| crystal | symmetry | case | functional | remark | result | experimental value |
|---|---|---|---|---|---|---|
| θ-TaN | P-6m2 | -1.5% biaxial strain in the (0001) plane | r2SCAN | - | N(E) within ~0.2 eV of EF 0.027 states/eV per atom; energy difference ΔE with respect to the unstrained lattice 13.34 meV atom⁻¹; direction-averaged in-plane stress σip (positive for tension) -13.35 GPa | - |
| tetragonal calcium titanium trioxide | - | -1% uniaxial strain parallel to [110] | r2SCAN | - | atomic volume 11.2 Å^3/atom | unstrained CaTiO3 (I4/mcm): volume 11.76 Å³/atom (298 K, diffraction) |
| SnHgSeTe | Pm, No. 6 | under biaxial strain of -0.8% in the (100) plane | rVV10 | - | atomic volume 29.2 Å^3/atom | - |
| ordered InP0.5As0.5 | P-4m2, No. 115 | - | PET-MAD-S 1.6 (machine-learned potential) | - | atomic volume 27.1 Å^3/atom | - |
| TiAu2 | I4/mmm | -0.8% biaxial strain in the (001) plane | PBEsol | - | atomic volume 16.3 Å^3/atom | unstrained TiAu2 (I4/mmm): volume 16.74 Å³/atom (diffraction) |
| ordered AlP0.8As0.2 | Imm2, No. 44 | - | r2SCAN | - | calculated smallest valence-to-conduction band gap at the same k-point 1.785 eV | - |
| ordered PbTe0.5S0.5 | R-3m, No. 166 | under biaxial strain of +3% in the (0001) plane | PBEsol | - | frequency of the lowest Γ-point optical mode (negative values denote imaginary frequencies) 22.00 cm-1 | - |
| HfZrV2Si4 | Pm, No. 6 | - | PET-OMat-S (machine-learned potential) | - | ΔEf -0.61 eV/atom | - |
| Ti5CN4 | C2/m, No. 12 | +2.25% shear, axes [001] and [010] | LDA | - | N(E) within ~0.2 eV of EF 0.334 states/eV per atom; energy difference ΔE with respect to the unstrained lattice 3.519 meV atom⁻¹; τ 5.473 GPa | - |
| AuCu2Sn | F-43m, No. 216 | - | SevenNet-l3i5 (machine-learned potential) | - | ΔEf 0.06 eV/atom | - |
| berndtite (stannic sulfide) | P-3m1, No. 164 | - | PBE+D3(BJ) | - | relative total energy (I-42d phase taken as zero) -114.2 meV atom⁻¹ | - |
| InAgO | Cmme, No. 67 | - | PBE | doubtful: the average over energy may be far from the value at the Fermi level itself, and can even change the other way | N(E) within ~0.4 eV of EF 0.127 states/eV per atom | - |